DFT results

Crystal	Space group	Case	Functional	Remark	Atomic volume [Å³/atom]	observed
GaNi2Pd	P4/mmm, tetragonal	(110) plane strained biaxially by +1.6%	AM05	-	12.4	-
Cd4SSe3	R3m, rhombohedral	(0001) plane strained biaxially by -2%	PET-OMat-S (machine-learned potential)	-	28.2	-
C2InSnV4	P-6m2, hexagonal	-	LDA	-	12.7	-
tetragonal rutile stannic oxide	-	(100) plane strained biaxially by -3.6%	LDA	-	11.4	unstrained SnO2 (P42/mnm): volume = 11.91 Å³/atom (diffraction)
Br4Cs5H	C2/m, monoclinic	-	r²SCAN-L	-	44.9	-
BaGaIrNi	R3m, rhombohedral	-	HSE06	-	22.4	-
HfNb2C	Cmmm	-	MACE-MPA-0 (machine-learned potential)	-	16.4	-
Cl6GeScTl	P312, trigonal	-	PBEsol	-	29.2	-
tungsten mononitride	P63mc, hexagonal	-	SG4	-	10.0	WN (P-6m2): volume = 10.23 Å³/atom (diffraction)
AgMnO2	C2/m, monoclinic	(100) plane strained biaxially by +1%	PET-OMat-S (machine-learned potential)	not the ground state	13.3	-
O9Pb3TiZr2	P3m1, trigonal	-	HSE06	-	13.8	-
Mg3Zn3S2Te2Se2	Cm	-	PBEsol	-	24.9	-
AgAuS2	C2/m, monoclinic	+2% [100] uniaxial strain	LDA	-	18.6	-
ZnCdO2	P-6m2	-	OFR2	-	13.6	-
Cs2I2K2O	I4/mmm, tetragonal	-	SevenNet-l3i5 (machine-learned potential)	-	42.0	-
Cd2MgTe5Zn2	P1, triclinic	-	PET-OMat-S (machine-learned potential)	-	33.1	-